* sodium hydrogen selenate (space group P21/c, monoclinic): DFT (PBE) mean electron mass 0.67 electron masses
* rock-salt CsCl (space group Fm-3m), +0.5% uniaxial strain along [111]: DFT (PBEsol) volume 41.1 Å³ per atom [measured: unstrained CsCl (Fm-3m): volume = 43.24 Å³/atom (diffraction)]